Simulation summary

formula & symmetry & system & experiment & theory & remark & result \\
\hline
A15 V$_{3}$Ni & - & with the lattice vectors of V$_{3}$Ir & - & rVV10 & - & electronic density of states near the Fermi level (within about 0.2 eV) 1.658 states/eV per atom \\
D022 NbAl$_{3}$ & - & biaxial ε$_{∥}$ = +1%, (110) plane & - & DFT (r2SCAN) & - & electronic density of states near the Fermi level (within about 0.2 eV) 0.150 states/eV per atom; elastic strain energy 3.374 meV atom⁻¹; avg. in-plane stress (+ = tension) 3.353 GPa; mean carrier speed at the Fermi energy 2.944 10⁵ m/s \\
CoPd$_{5}$ & R32, No. 155 & under 6 GPa pressure & - & MEAM (force field) & - & V/N 13.6 Å³/atom \\
Na2Se & P63/mmc & - & - & hybrid DFT (HSE06) & - & theoretical energy gap 2.05 eV \\
CoAu$_{5}$ & C2/m, No. 12 & - & - & N12 & - & theoretical energy gap 0.00 eV \\
ZrCo$_{2}$Sb & P6$_{3}$/mmc, No. 194 & - & - & DFT (PBEsol) & - & formation energy -0.47 eV/atom \\
MgTaCu$_{4}$ & F-43m, No. 216 & biaxial ε$_{∥}$ = +1.5%, (001) plane & - & DFT (PBEsol) & - & V/N 13.7 Å³/atom \\
NaAgIn2Se4 & Ama2 & - & - & DFT (PBEsol) & - & configurational energy (I-4 ordering taken as zero) 64.15 meV atom⁻¹ \\
Pt2NiAg3 & C2/m & on the lattice of Pt2NiCu3 & - & hybrid DFT (HSE06) & - & electronic density of states near the Fermi level (within about 0.2 eV) 0.325 states/eV per atom \\
Ge$_{3}$Nb$_{3}$N$_{4}$O$_{6}$ & Amm2, No. 38 & with the lattice vectors of Zr$_{3}$Nb$_{3}$N$_{4}$O$_{6}$ & - & DFT (r2SCAN) & - & electronic density of states near the Fermi level (within about 0.4 eV) 0.378 states/eV per atom \\
ZrTi$_{5}$AlAs$_{2}$ & Amm2, No. 38 & - & - & PET-MAD-S 1.6 (machine-learned potential) & - & bulk modulus B$_{0}$ 130 GPa \\
CsCoS2 & Immm & -2.25% biaxial strain in the (100) plane, other dimensions held & - & SOGGA & - & electronic density of states near the Fermi level (within about 0.2 eV) 0.814 states/eV per atom; spin polarization near the Fermi level -28.10 %; largest atomic spin magnetic moment 0.681 Bohr magnetons \\
Cd7ZnS6Se2 & P3m1 & - & - & SevenNet-0 (machine-learned potential) & - & Voigt–Reuss–Hill shear modulus 12.27 GPa; E$_{Hill}$ 34.02 GPa; elastic constant C$_{11}$ 67.78 GPa; elastic constant C$_{12}$ 43.21 GPa; elastic constant C$_{13}$ 36.21 GPa; elastic constant C$_{33}$ 84.21 GPa \\
CrCu$_{2}$Pd & Fm-3m, No. 225 & - & - & PET-OMat-S (machine-learned potential) & not the ground state & lowest zone-center optical phonon frequency (negative if imaginary) 152.3 cm-1 \\
Cs3SO4H & P-43m & +2% uniaxial strain along [111] & - & DD-PBE0 & - & theoretical smallest direct gap 5.780 eV \\
ZnSiO$_{3}$ & Amm2, No. 38 & - & ZnSiO3 (C2/c): volume = 11.05 Å³/atom (diffraction) & SevenNet-0 (machine-learned potential) & - & V/N 13.4 Å³/atom \\